MoSi2-type Au₂Al [I4/mmm, tetragonal] was studied in HISS (remark: without LO-TO splitting), where its highest Γ-point phonon frequency equals 198 cm-1.
Within r²SCAN, LuTaO4 [P2/c] (+0.8% uniaxial strain along [010]) (remark: without LO-TO splitting) is found to have a highest Γ-point phonon frequency of 821 cm-1.
NbS [P-6m2, hexagonal] (-1% biaxial strain in the (10-10) plane) was studied in SevenNet-0 (machine-learned potential) (remark: without LO-TO splitting), where its highest Γ-point phonon frequency equals 282 cm-1.
rhombohedral TiBaO₃ [R3m, rhombohedral] was studied in GGA-PBEsol (remark: without LO-TO splitting), where its highest Γ-point phonon frequency equals 517 cm-1. When it is measured, the highest zone-centre phonon is 522 cm⁻¹ (single crystal, Raman scattering).
Within GGA-PBEsol, KAu2SbSe4 [I-42m] (remark: without LO-TO splitting) is found to have a highest Γ-point phonon frequency of 178 cm-1.
V6SiAs [Pm-3] was studied in GGA-PBEsol (remark: without LO-TO splitting), where its highest Γ-point phonon frequency equals 352 cm-1.
Within GGA-PBEsol, SnBaNa₂Br₆ [R3, rhombohedral] (remark: without LO-TO splitting) is found to have a highest Γ-point phonon frequency of 157 cm-1.
Within GFN1-xTB (tight binding), Pb4SSe2Te [R3m] (remark: without LO-TO splitting) is found to have a highest Γ-point phonon frequency of 269 cm-1.
ZnBe₃SeTe₃ [Pm, monoclinic] (+1% biaxial strain in the (100) plane) was studied in r²SCAN (remark: without LO-TO splitting), where its highest Γ-point phonon frequency equals 508 cm-1.
Within GGA-PBEsol, PtCr₂ [Fd-3m, cubic] (remark: without LO-TO splitting) is found to have a highest Γ-point phonon frequency of 291 cm-1.
Within GGA-PBEsol, Mo₂W₄NbTa [P-4m2, tetragonal] (remark: without LO-TO splitting) is found to have a highest Γ-point phonon frequency of 253 cm-1.
Mg4SeTe3 [I-42m] (-1.6% biaxial strain in the (001) plane) was studied in GGA-PBEsol (remark: without LO-TO splitting), where its highest Γ-point phonon frequency equals 299 cm-1.
GaZrSc₂N [P4/mmm, tetragonal] was studied in GGA-PBEsol (remark: without LO-TO splitting), where its highest Γ-point phonon frequency equals 581 cm-1.
SrPt4In [F-43m] was studied in PET-OMat-S (machine-learned potential) (remark: without LO-TO splitting), where its highest Γ-point phonon frequency equals 202 cm-1.
Within GGA-PBEsol, MoZr₃N₄ [Pmm2, orthorhombic] (remark: without LO-TO splitting) is found to have a highest Γ-point phonon frequency of 653 cm-1.
Al₃Mg₃Sb₃SO₂ [Cm, monoclinic] was studied in r²SCAN (remark: doubtful: the cell's symmetry or starting geometry may have kept it from a lower structure; without LO-TO splitting), where its highest Γ-point phonon frequency equals 620 cm-1.
VNbN [P31m, trigonal] was studied in GGA-PBEsol (remark: without LO-TO splitting), where its highest Γ-point phonon frequency equals 630 cm-1.
Within PET-OMat-S (machine-learned potential), Au2CdI4 [I-42m] (remark: without LO-TO splitting) is found to have a highest Γ-point phonon frequency of 131 cm-1.
Within EAM (force field), ZrAg2Au [I4/mmm] (remark: doubtful: it relaxed to a cell whose proportions differ from the given one's by over 8%; without LO-TO splitting) is found to have a highest Γ-point phonon frequency of 186 cm-1.
GaInAg₂S₄ [I-4, tetragonal] was studied in MACE-MPA-0 (machine-learned potential) (remark: without LO-TO splitting), where its highest Γ-point phonon frequency equals 313 cm-1.
Within HISS+SOC, L10 CuPd (remark: without LO-TO splitting) is found to have a highest Γ-point phonon frequency of 211 cm-1.
NiSrGe₃ [I4mm, tetragonal] was studied in PET-OMat-S (machine-learned potential) (remark: without LO-TO splitting), where its highest Γ-point phonon frequency equals 224 cm-1.
Within HSE, Sb₃GaN₂As₂ [Amm2, orthorhombic] (remark: without LO-TO splitting) is found to have a highest Γ-point phonon frequency of 502 cm-1.
TaHfO₄ [I4₁md, tetragonal] (on the lattice of HfVO4) was studied in PET-OMat-S (machine-learned potential) (remark: without LO-TO splitting), where its highest Γ-point phonon frequency equals 763 cm-1.